Computed values

hybrid DFT (HSE06) predicts that Pt1 V8 (I4/mmm) has a theoretical band gap of 0.0 eV. hybrid DFT (HSE06) gives Ti2V3Ir (R-3m) a theoretical band gap of 0.0 eV. hybrid DFT (HSE06) predicts that a (110)-oriented film of ordered Ta₁.₅Nb₀.₅Mn (thickness ≈ 9 Å, indexed as {110} in the underlying cubic cell, Re substituted for the outermost Mn) has a theoretical band gap of 0.0 eV. HISS gives a sheet of PdPS (Pbcn) (1 layer) a theoretical band gap of 2.8 eV. Experiment gives bulk PdPS (Pbcn) an optical gap of 1.38 eV (single crystal, 298 K, optical transmission). DFT-PBEsol predicts that Ag1 Cu1 In2 Ni2 (P3m1) has a theoretical band gap of 0.0 eV. r2SCAN+D3(BJ) gives Ag1 Br1 O2 Sr2 (R3̄m) a theoretical band gap of 3.3 eV. r2SCAN+rVV10 gives Re1 Se8 Sn3 (Cm) a theoretical band gap of 0.0 eV. DFT-PBEsol predicts that the (110) surface of WCrFeAl (F-43m) (6.2 Å film) has a theoretical band gap of 0.0 eV. TM predicts that Te2 Ti1 (P6₃mc) has a theoretical band gap of 0.0 eV. Experimentally, Te2 Ti1 (P-3m1) has a band gap of 0 eV (metallic, no gap). r2SCAN+rVV10 gives the (11-20) surface of NiPtO3 (R-3) (10.3 Å film) (remark: not the ground state; doubtful: the gap is so narrow that the bands may be crossed or inverted) a theoretical band gap of 0.1 eV. DFT (r2SCAN) gives As4 Au4 Bi3 Pd4 Sb1 Sr4 (I4mm) a theoretical band gap of 0.0 eV. HSE03 predicts that Pt2 W1(001) surface (Cmcm) (6.8 Å thick film) has a theoretical band gap of 0.0 eV. hybrid DFT (HSE06) gives Ca1 P1 Zn1 (C2/m) a theoretical band gap of 1.2 eV. hybrid DFT (HSE06) predicts that Co1 Pt3 (I4/mmm) has a theoretical band gap of 0.0 eV. DFT-PBEsol predicts that a (112̄0)-oriented film of Ag1 Cu2 Ru1 (thickness ~8 Å, Mg replacing the outermost Ag atoms) has a theoretical band gap of 0.0 eV. hybrid DFT (HSE06) predicts that Ge2 Hf2 Pt1(010) surface (C2/m) (8.1 Å thick film) has a theoretical band gap of 0.0 eV. DFT (LDA) predicts that the (001) surface of low-temperature orthorhombic NaCN (Pmmn) (4.9 Å film) has a theoretical band gap of 4.9 eV. hybrid DFT (HSE06) predicts that Au1 Ba2 Ge1 Ir1(110) surface (P4/nmm) (8.7 Å thick film) has a theoretical band gap of 0.0 eV. r2SCAN+SOC gives the (001) surface of Ti4W (P21/m) (13.8 Å film) a theoretical band gap of 0.0 eV. HSE12 predicts that In1 N3 Sc2(010) surface (Pmmn) (9.1 Å thick film) has a theoretical band gap of 2.5 eV. hybrid DFT (HSE06) predicts that HfZrN2 (Pmmn) has a theoretical band gap of 0.0 eV. hybrid DFT (HSE06) gives Al6 Ni1 Zn2(101̄0) surface (P6̄2m) (11.9 Å thick film) a theoretical band gap of 0.0 eV. HSE12s predicts that Au2 Mg1 Sc1(110) surface (Fm3̄m) (9.3 Å thick film) has a theoretical band gap of 0.0 eV. MGGAC gives Cs2 H6 Ir1 K1 (Fm3̄m) a theoretical band gap of 3.4 eV.